We ran HSE06 on monoclinic Hg$_8$Cd$_7$PtO$_{16}$ [P2$_1$/c] and found that its volume is 16 A^3/atom. We ran r2SCAN on cubic Be$_2$Zn [Fd$\bar{3}$m] and found that its volume is 10 A^3/atom. We ran r2SCAN on orthorhombic Ca$_4$Ni$_3$O$_{10}$ [Pbca] and found that its volume is 11 A^3/atom. When rhombohedral Cs$_7$Rb$_2$Ag$_3$As$_2$I$_6$ [R$\bar{3}$m] is calculated with r2SCAN+rVV10, the volume is 41 A^3/atom. We ran r2SCAN+D4 on monoclinic AsPSe$_3$ [P2$_1$/c] and found that its volume is 27 A^3/atom. We ran r2SCAN on monoclinic TlAg$_6$Sc$_5$(SeO$_4$)$_{12}$ [C2/m] and found that its volume is 15 A^3/atom. We ran r2SCAN+rVV10 on triclinic Cd$_2$Zn$_5$Cl$_{12}$ [P1] and found that its volume is 25 A^3/atom. When Sr3La8Al16Th5O48 [I-42m] is calculated with r2SCAN, the volume is 11 A^3/atom. When Ga7MoSi8O28 [P1] is calculated with r2SCAN, the volume is 11 A^3/atom. We ran r2SCAN+rVV10 on monoclinic NaBiS$_2$ [C2/m] and found that its volume is 23 A^3/atom. When hexagonal Cr$_2$GaGeC [P$\bar{6}$m2] is calculated with LDA, the volume is 12 A^3/atom. We ran r2SCAN on triclinic AlHf$_6$Ge$_{13}$O$_{38}$(AsO$_4$) [P$\bar{1}$] and found that its volume is 14 A^3/atom. We ran r2SCAN on orthorhombic CuMnS$_2$ [Pnma] and found that its volume is 18 A^3/atom. When rhombohedral Ni$_3$In$_2$Se [R$\bar{3}$m] is calculated with r2SCAN, the volume is 19 A^3/atom. When tetragonal Ni$_8$PdCu [P4/m] is calculated with r2SCAN+rVV10, the volume is 11 A^3/atom. We ran r2SCAN on trigonal Ti$_3$ZnC$_2$O$_2$ [P$\bar{3}$m1] and found that its volume is 11 A^3/atom. When monoclinic Sr$_9$Fe$_5$WO$_{21}$ [Cm] is calculated with r2SCAN+U, the volume is 13 A^3/atom. We ran r2SCAN on Tc6CoIr3 [P21/m] and found that its volume is 14 A^3/atom. We ran r2SCAN+rVV10 on orthorhombic BiAlS$_3$ [Ama2] and found that its volume is 26 A^3/atom. We ran r2SCAN+U+rVV10 on triclinic Cs$_2$Ni$_5$Al$_2$O$_6$(AsO$_4$)$_2$ [P$\bar{1}$] and found that its volume is 13 A^3/atom. We ran r2SCAN on GdNi4Al [Cmmm] and found that its volume is 14 A^3/atom. When monoclinic Y$_2$MgNiO$_6$ [P2$_1$/m] is calculated with r2SCAN+U, the volume is 11 A^3/atom. We ran r2SCAN on orthorhombic Rh$_3$SnBi [Pnma] and found that its volume is 18 A^3/atom. We ran HSE06 on monoclinic NiMnO$_3$ [C2/m] and found that its volume is 10 A^3/atom. When hexagonal VW$_3$C$_4$ [P6$_3$/mmc] is calculated with r2SCAN, the volume is 10 A^3/atom. When monoclinic CaZr$_2$O$_5$ [C2/c] is calculated with r2SCAN, the volume is 13 A^3/atom. We ran HSE06 on triclinic AgBi$_2$TaTe$_2$O$_{10}$ [P$\bar{1}$] and found that its volume is 16 A^3/atom. When rhombohedral Pt$_3$AuSb$_8$ [R$\bar{3}$] is calculated with r2SCAN, the volume is 24 A^3/atom. When Ba32Y15AgO48F16 [Cm] is calculated with r2SCAN, the volume is 19 A^3/atom. We ran r2SCAN+rVV10 on tetragonal In [P4/mmm] and found that its volume is 27 A^3/atom. Experiment gives In (I4/mmm) a volume of 25.49 Å³/atom (diffraction). When BiInSe3 [R3m] is calculated with r2SCAN+rVV10, the volume is 29 A^3/atom. When Fe2Ga [P6222] is calculated with r2SCAN, the volume is 13 A^3/atom.